Computed values

Compound; Symmetry; Theory; V/N [Å³ per atom]; experiment
CuNi2O4; Fd-3m; r2SCAN; 9.5; -
MnAs2O6; No. 162; r2SCAN+U; 10.5; -
InAsSe; No. 62; r2SCAN; 28.3; -
Ti3O5 (trititanium pentoxide); No. 12; r2SCAN+U; 11.2; volume = 10.93 Å³/atom (diffraction)
MgAl2S4 (magnesium thioaluminate); No. 166; r2SCAN+rVV10; 20.5; MgAl2S4 (Pnma): volume = 19.10 Å³/atom (diffraction)
Ta2O5; Pnma; r2SCAN; 17.8; Ta2O5 (Pmmm): volume = 12.73 Å³/atom (diffraction)
NbRh5; No. 65; r2SCAN; 14.3; -
Cu3MoTe4; No. 215; r2SCAN+rVV10; 25.3; -
V3Si2O8; Pc; r2SCAN+U; 10.1; -
HfPdH; P4/nmm; r2SCAN; 12.7; -
GaAsO4 (gallium orthoarsenate); No. 20; r2SCAN; 14.8; GaAsO4 (P3121): volume = 13.61 Å³/atom (173 K, diffraction)
L11 NiCu; -; r2SCAN; 10.9; -